Q: What does DFT (PBE) give for Pr2Co2Al in Immm?
A: The volume is 20.3 Å³ per atom.
Experimentally, it has a volume of 20.26 Å³/atom (diffraction).

Q: What does r2SCAN meta-GGA give for F4 Mo1 Tl1 in Immm, #71?
A: The volume is 16.8 Å³ per atom.